DFT results

| Crystal | Symmetry | Case | Theory | Remark | Result | measured |
|---|---|---|---|---|---|---|
| Sn2Pb2GeSTe4 | Imm2 | - | DFT (PBEsol) | - | V/N 30 Å³/atom | - |
| La3Pt3Bi4 | I-43d | Hf substituting for La, 8.33% Hf | DFT (PBEsol) | - | density of electronic states g(E) within roughly 0.4 eV on either side of the Fermi level 0.726 states/eV per atom | - |
| Ge2Te3 (11-20) | R-3m | 10.1 Å film | mBEEF | - | calculated band gap 0.0 eV | - |
| AuCu2Zn | P4/mmm | - | hybrid DFT (HSE06) | - | density of electronic states g(E) within roughly 0.4 eV on either side of the Fermi level 0.245 states/eV per atom | - |
| TiIrAl2 | - | (100) film, about 8 Å thick, with Si for the outermost Al | DFT (r2SCAN) | - | density of electronic states g(E) within roughly 0.2 eV on either side of the Fermi level 0.603 states/eV per atom | - |
| thortveitite-type Ca2As2O7 (1 1 0) | C2/m | 11.1 Å film | hybrid DFT (HSE06) | doubtful: the cells may differ in a second way, such as a distortion that only some of them made, so their differences needn't come from the stated change | calculated minimum direct energy gap 5.675 eV | - |
| Nb2RhCo | P4/mmm | - | hybrid DFT (HSE06) | doubtful | Fermi-surface average of vF 5.106 10⁵ m/s | - |
| SrPt3Si2 | P63/mmc | neutral vacant Sr site, 36-atom cell | r2SCAN+rVV10 | doubtful | density of electronic states g(E) within roughly 0.4 eV on either side of the Fermi level 0.413 states/eV per atom | - |
| Y3AlO6 | R-3 | neutral vacant Al site (site 1 of 2), 40-atom cell | hybrid DFT (HSE06) | - | calculated maximum gap around the Fermi energy 5.451 eV; calculated ε(lowest unoccupied) − ε(highest occupied) 0.000 eV; total spin moment ms of the cell 3 Bohr magnetons; maximum local spin moment 0.362 Bohr magnetons | - |
| TiAu2 | I4/mmm | Rh substituting for Ti, 1 in 9 | DFT-LDA | doubtful: it includes the strain energy of another functional's geometry | substitution energy 2.2 eV | - |
| NbMnFeAl | F-43m | neutral antisite Al on the Fe sublattice, 32-atom cell, from the pure elements | optB86b-vdW | doubtful: it includes the strain energy of another functional's geometry | formation energy E_f 0.9 eV | - |
| Zr2N2O | I4/mmm | neutral N vacancy, 25-atom cell, from the pure elements | DFT (r2SCAN) | - | formation energy E_f 4.1 eV | - |
| MoAl | - | (100) film, about 8 Å thick | DFT (r2SCAN) | - | density of electronic states g(E) within roughly 0.2 eV on either side of the Fermi level 0.840 states/eV per atom | - |
| Y3BiTe2 | C2/m | - | WC | - | density of electronic states g(E) within roughly 0.4 eV on either side of the Fermi level 0.508 states/eV per atom | - |
| Ba3Pd2Ga2 (0 1 0) | Immm | 9.8 Å film | vdW-DF-cx | - | calculated band gap 0.0 eV | - |
| RuIr3Co3 | P63/m | Cu substituting for Ru, 1 in 4 | hybrid DFT (HSE06) | doubtful | total spin moment ms of the cell 35.39 Bohr magnetons | - |
| Cd2Hg2ZnS5 | Cm | - | hybrid DFT (HSE06) | - | V/N 25 Å³/atom | - |
| Ta2Mo3 (0001) | R-3m | 4.6 Å film | hybrid DFT (HSE06) | - | calculated band gap 0.0 eV | - |
| SiO2 | P1 | neutral vacant O site (site 7 of 8), 24-atom cell, Si-rich | PBEsol+D3(BJ) | doubtful: it includes the strain energy of another functional's geometry | formation energy E_f 1.5 eV | - |
| Pt4CuAg | I-4m2 | - | optB86b-vdW | doubtful | density of electronic states g(E) within roughly 0.4 eV on either side of the Fermi level 0.407 states/eV per atom | - |
| Ni3Au3Te8 | R-3m | As substituting for Au (4-fold site), 1 in 6 | DFT (PBEsol) | - | density of electronic states g(E) within roughly 0.4 eV on either side of the Fermi level 0.603 states/eV per atom | - |
| Ag2S | P212121 | (001) surface, 7.1 Å film | PBEsol+D3 | - | calculated band gap 0.6 eV | bulk Ag2S (P21/c): band gap = 0.92 eV (powder, diffuse reflectance spectroscopy) |
| full-Heusler TiRu2Si (1 1 0) | - | 14.7 Å film | hybrid DFT (HSE06) | doubtful: it includes the strain energy of another functional's geometry | γ_surf 3.0 J m-2 | - |
| IrSbS | Pca21 | - | evGW0@PBEsol | - | calculated minimum direct energy gap 2.116 eV | - |